Compound	Space group	Method	Heat of formation [eV/atom]	expt.
high-temperature tetragonal NbO(PO4)	-	HSE06 hybrid DFT	-2.6	-
Zr4N5	I4	r2SCAN meta-GGA	-1.8	-
(H3O)UO2(HSeO3)(SeO4)	P21/c	r2SCAN+D4	-1.4	-
Al4CO4	Cmc21	r2SCAN meta-GGA	-2.5	formation enthalpy = -2303 kJ/mol (powder, 298.15 K, vapour pressure measurements)